{"compound": "GdMg₂Ru", "space_group": "#63", "method": "r2SCAN", "total magnetic moment per atom [μ_B/atom]": 1.83}
{"compound": "Ca₄Pd₃Cu", "space_group": "#25", "method": "r2SCAN", "total magnetic moment per atom [μ_B/atom]": 0.00}
{"compound": "BiScO₄", "space_group": "#109", "method": "r2SCAN", "total magnetic moment per atom [μ_B/atom]": 0.00}
{"compound": "alpha-WB", "space_group": "#141", "method": "r2SCAN", "total magnetic moment per atom [μ_B/atom]": 0.00}
{"compound": "Zr₅Ga₆", "space_group": "#65", "method": "r2SCAN", "total magnetic moment per atom [μ_B/atom]": 0.00}
{"compound": "Mn₂Pt₅Ge", "space_group": "#55", "method": "r2SCAN", "total magnetic moment per atom [μ_B/atom]": 0.00}
{"compound": "Sc₄CS₂", "space_group": "#166", "method": "r2SCAN", "total magnetic moment per atom [μ_B/atom]": 0.20}
{"compound": "Cu10Cd3Zn2Sn5S20", "space_group": "C2", "method": "r2SCAN", "total magnetic moment per atom [μ_B/atom]": 0.00}
{"compound": "Y₄Ge₃", "space_group": "#220", "method": "PBEsol", "total magnetic moment per atom [μ_B/atom]": 0.00}
{"compound": "ordered GeTe₀.₇₅Se₀.₂₅", "space_group": "#2", "method": "r²SCAN+D4", "total magnetic moment per atom [μ_B/atom]": 0.00}
{"compound": "Zr₂W₃Si₄", "space_group": "#62", "method": "r2SCAN", "total magnetic moment per atom [μ_B/atom]": 0.00}
{"compound": "Th₂Ag", "space_group": "#140", "method": "r²SCAN+rVV10", "total magnetic moment per atom [μ_B/atom]": 0.00}
{"compound": "AgCd2AlSe4", "space_group": "I-42m", "method": "r2SCAN", "total magnetic moment per atom [μ_B/atom]": 0.00}
{"compound": "C", "space_group": "#71", "method": "HSE06+D3", "total magnetic moment per atom [μ_B/atom]": 0.00}
{"compound": "LaMg₆Sn₂", "space_group": "#12", "method": "r2SCAN", "total magnetic moment per atom [μ_B/atom]": 0.00}
{"compound": "BaCuO2", "space_group": "Cmcm", "method": "r2SCAN", "total magnetic moment per atom [μ_B/atom]": 0.00}
{"compound": "Hf3CdN", "space_group": "Pm-3m", "method": "r2SCAN", "total magnetic moment per atom [μ_B/atom]": 0.00}
{"compound": "Zr₃Rh₅", "space_group": "#63", "method": "r2SCAN", "total magnetic moment per atom [μ_B/atom]": 0.00}
{"compound": "K₃BiO₄", "space_group": "#13", "method": "r2SCAN", "total magnetic moment per atom [μ_B/atom]": 0.00}
{"compound": "NbCd₇Sn₈Sb₈As₈", "space_group": "#1", "method": "r²SCAN+rVV10", "total magnetic moment per atom [μ_B/atom]": 0.00}
{"compound": "SrMg₈Hg₇Zn₁₆S₃₂", "space_group": "#111", "method": "r²SCANh", "total magnetic moment per atom [μ_B/atom]": 0.00}
{"compound": "ZrMnGe", "space_group": "#62", "method": "r²SCAN+rVV10", "total magnetic moment per atom [μ_B/atom]": 0.00}
{"compound": "CaZn₃₁O₁₆S₁₆", "space_group": "#5", "method": "r²SCANh", "total magnetic moment per atom [μ_B/atom]": 0.00}
{"compound": "Ca6Si2O", "space_group": "P21/c", "method": "r²SCAN+rVV10", "total magnetic moment per atom [μ_B/atom]": 0.00}
{"compound": "Gd2Mo2O7", "space_group": "Fd-3m", "method": "r²SCANh", "remark": "the magnetic order is undecided", "total magnetic moment per atom [μ_B/atom]": 1.64, "experiment": "saturation moment per atom 1.436 μB (cubic pyrochlore, powder, 2.5 K, magnetisation)"}
{"compound": "ordered Hf₀.₂₅Zr₀.₇₅", "space_group": "#194", "method": "r²SCAN+rVV10", "total magnetic moment per atom [μ_B/atom]": 0.00}
{"compound": "Ca₁₆Mg₇ReBi₁₆", "space_group": "#1", "method": "r²SCAN+rVV10", "total magnetic moment per atom [μ_B/atom]": 0.00}
{"compound": "InGeSe₃", "space_group": "#162", "method": "r²SCAN+rVV10", "total magnetic moment per atom [μ_B/atom]": 0.00}
{"compound": "Na₂OsO₅", "space_group": "#14", "method": "r2SCAN", "total magnetic moment per atom [μ_B/atom]": 0.00}
{"compound": "K3TiS3", "space_group": "C2/m", "method": "r2SCAN", "total magnetic moment per atom [μ_B/atom]": 0.00}
{"compound": "Y₆Co₂Ga", "space_group": "#71", "method": "r2SCAN", "remark": "the magnetic order is undecided", "total magnetic moment per atom [μ_B/atom]": 0.00}
{"compound": "GeVTe6", "space_group": "C2", "method": "r2SCAN", "total magnetic moment per atom [μ_B/atom]": 0.00}